DFT results

| compound | symmetry | case | theory | remark | result | measured |
|---|---|---|---|---|---|---|
| Cu2GeS3 | Cmc21 | - | DFT-PBEsol | without LO-TO splitting | highest phonon wavenumber at q = 0 (without LO–TO splitting) 396 cm^-1 | - |
| orthorhombic ordered AuTe0.5S0.5 | Cmc21 | - | hybrid DFT (HSE06) | doubtful: it relaxed to a cell whose proportions differ from the given one's by over 8% | V/N 26.0 Å^3/atom | - |
| tetragonal AsGa | P42/mnm | +3.6% biaxial strain in the (001) plane | DFT-PBEsol | without LO-TO splitting | highest phonon wavenumber at q = 0 (without LO–TO splitting) 265 cm^-1 | unstrained AsGa (F-43m): highest zone-centre phonon = 267.5 cm⁻¹ (zone-centre TO phonon) |
| VCu5 | Cmmm | - | DFT-PBEsol | not the ground state | lowest Γ-point phonon frequency excluding acoustic modes (imaginary reported as negative) 154.8 cm^-1 | - |
| Y2Cu2Sn | P2/m | - | SevenNet-0 (machine-learned potential) | - | V/N 21.3 Å^3/atom | - |
| RbNaZn2P2 | P4mm | - | DFT-PBEsol | - | Debye temperature from elastic wave velocities 251.1 K | - |
| YScP2 | R-3m | - | hybrid DFT (HSE06) | - | calculated bandgap energy 0.00 eV | - |
| trigonal LaMgP2Pt2 | P-3m1 | - | hybrid DFT (HSE06) | - | elastic stiffness coefficient c33 128.9 GPa; elastic stiffness coefficient c44 22.25 GPa; Poisson's ratio from the Hill-averaged bulk and shear moduli 0.371; longitudinal wave velocity of the polycrystalline aggregate 4.165 km s⁻¹; aggregate shear-wave velocity V_S 1.887 km s⁻¹; Debye temperature from elastic wave velocities 238.9 K | - |
| monoclinic LuNbS4 | P2/c | - | optB88-vdW | - | electron effective mass m* 1.15 m₀ | - |
| trigonal CdF6SrZn | P312 | +2% biaxial strain in the (0001) plane, other dimensions held | DFT (LDA) | - | calculated lowest direct band-gap energy E_dir 4.087 eV | - |
| cubic CLiLu | F-43m | - | TASK | - | electron effective mass m* 0.76 m₀ | - |
| SrCu2SiS4 | I-42m | - | SevenNet-0 (machine-learned potential) | - | elastic stiffness coefficient c44 19.40 GPa; Poisson's ratio from the Hill-averaged bulk and shear moduli 0.378; longitudinal wave velocity of the polycrystalline aggregate 4.396 km s⁻¹; aggregate shear-wave velocity V_S 1.950 km s⁻¹; Debye temperature from elastic wave velocities 241.9 K | - |
| trigonal Ba2H6Zn | P-3m1 | +1.2% biaxial strain in the (0001) plane | DFT-PBEsol | - | calculated lowest direct band-gap energy E_dir 1.385 eV | - |
| tetragonal Al2AsGaP2 | I-4m2 | - | DFT-PBEsol | - | V/N 21.1 Å^3/atom | - |
| hexagonal NiSiZr | P-62m | - | mBEEF | - | electronic density of states near the Fermi level (within about 0.2 eV) 0.490 states/eV per atom | - |
| rhombohedral ErI6K2Rb | R3 | - | DFT-PBEsol | - | E_form -1.59 eV/atom | - |
| C15 LaCo2 | Fd-3m | - | rVV10 | - | electronic density of states near the Fermi level (within about 0.2 eV) 1.179 states/eV per atom; spin polarisation of the electronic states near the Fermi level -41.62 %; maximum local spin moment 0.794 Bohr magnetons | - |
| trigonal CGeSi10 | P3m1 | -0.75% biaxial strain in the (11-20) plane | MACE-MPA-0 (machine-learned potential) | without LO-TO splitting | highest phonon wavenumber at q = 0 (without LO–TO splitting) 646 cm^-1 | - |
| tetragonal ordered Mg0.25Hg0.25Zn0.5Te | P-4m2 | on the lattice of CdHgZn2Te4 | DFT (r2SCAN) | - | lowest Γ-point phonon frequency excluding acoustic modes (imaginary reported as negative) 27.08 cm^-1 | - |
| orthorhombic CoFeGe4Mn2Y2 | C222 | - | DFT (LDA) | - | electronic density of states near the Fermi level (within about 0.4 eV) 0.795 states/eV per atom; spin polarisation of the electronic states near the Fermi level -16.26 % | - |
| orthorhombic ordered In0.75Ga0.25P0.75Sb0.25 | Pmm2 | - | hybrid DFT (HSE06) | - | E_form -0.28 eV/atom | - |
| tetragonal RuTa3W2 | P4/mmm | - | r2SCAN+rVV10 | - | E_form -0.25 eV/atom | - |
| triclinic ordered HgSn0.5Ge0.5As1.5P0.5 | P1 | - | DFT-PBEsol | - | K_0 60 GPa | - |
| orthorhombic Cu2O3Sr | Pmmn | -1% uniaxial strain along [001] | DFT (r2SCAN) | - | V/N 13.1 Å^3/atom | - |
| γ′-AlNi3 | - | +2% uniaxial strain along [001] | DFT (r2SCAN) | - | V/N 11.0 Å^3/atom | - |
| orthorhombic ordered KNa0.5Li0.5Te0.75Se0.25 | Fmm2 | - | DFT-PBEsol | - | static dielectric constant ε_0 10.2 | - |
| tetragonal Ga5Rh4Ru | P4/mmm | - | DFT (r2SCAN) | - | V/N 13.5 Å^3/atom | - |
| monoclinic Br3H3S3Ti2Zr | Cm | - | r2SCAN+D3(BJ) | - | calculated bandgap energy 1.35 eV | - |
| rhombohedral S2Ta | R-3m | +4.5% shear strain between [11-20] and [1-100] | r2SCAN+D3(BJ) | - | mean nearest-neighbour (NN) spacing 2.454 Å; shortest Ta–neighbor distance in the first coordination shell 2.454 Å; maximum first-shell bond length around tantalum 2.474 Å | - |
| L12 AgPt3 | Pm-3m | +2.4% biaxial strain in the (001) plane | EAM (force field) | - | E_strained − E_unstrained 10.51 meV/atom; average in-plane stress (tensile positive) 4.293 GPa | - |
| trigonal Cd3S2Se4Sn3 | P-3m1 | - | DFT-PBEsol | - | lattice parameter along the a axis 4.033 Å; lattice parameter c 19.86 Å; ρ_calc 6.374 g/cm³; mean nearest-neighbour (NN) spacing 2.838 Å | - |
| CdZn2SeTe2 | P2 | - | DFT-PBEsol | - | V/N 25.0 Å^3/atom | - |